DFT results

At the r2SCAN meta-GGA level, tetragonal Hf2CrIn (No. 123) shows a volume per atom of 18.9 A^3/atom.
According to r2SCAN+D3(BJ), K2NiF4-type Ca2SiO4 (I4/mmm) has a volume per atom of 10.5 A^3/atom. In experiments on Ca2SiO4 (P21/c), the volume is 12.32 Å³/atom (diffraction).
According to r2SCAN meta-GGA, monoclinic CoPt3Cu4 (No. 5) has a volume per atom of 13.1 A^3/atom.
At the SevenNet-l3i5 (machine-learned potential) level, hexagonal NbMn2 (No. 194) shows a volume per atom of 13.3 A^3/atom.
At the MACE-MPA-0 (machine-learned potential) level, monoclinic CaBiS2Br (No. 12) shows a volume per atom of 28.2 A^3/atom.
According to r2SCAN+rVV10, hexagonal AlN (No. 187) has a volume per atom of 11.9 A^3/atom. In experiments on AlN (P63mc), the volume is 10.43 Å³/atom (diffraction).
According to r2SCAN+D3(BJ), monoclinic TiSn2S2Te2Se2 (No. 12) has a volume per atom of 26.6 A^3/atom.
At the HSE06 hybrid DFT level, orthorhombic V2MoMn (No. 51) shows a volume per atom of 12.8 A^3/atom.
At the PET-MAD-S 1.6 (machine-learned potential) level, tetragonal InAu2Sb (No. 123) shows a volume per atom of 23.0 A^3/atom.
At the DFT (PBEsol) level, triclinic Pt4SnGe3Se4 (No. 1) shows a volume per atom of 18.8 A^3/atom.
According to DFT (PBEsol), Nb5Co5RuPt (Imm2) has a volume per atom of 13.9 A^3/atom.
At the r2SCAN+D3(BJ)-ATM level, hexagonal Mg3YZn3 (No. 176) shows a volume per atom of 19.6 A^3/atom.
According to r2SCAN+rVV10, tetragonal TiV5Pt2 (No. 115) has a volume per atom of 13.9 A^3/atom.
At the Stillinger-Weber (force field) level, triclinic CdHg4SeTe4 (No. 1) shows a volume per atom of 32.5 A^3/atom.
According to r2SCAN+SOC, TiTaMo2 (Cmcm) has a volume per atom of 16.2 A^3/atom.
At the r2SCAN meta-GGA level, rhombohedral Hf3Nb3SnSi (No. 148) shows a volume per atom of 19.0 A^3/atom.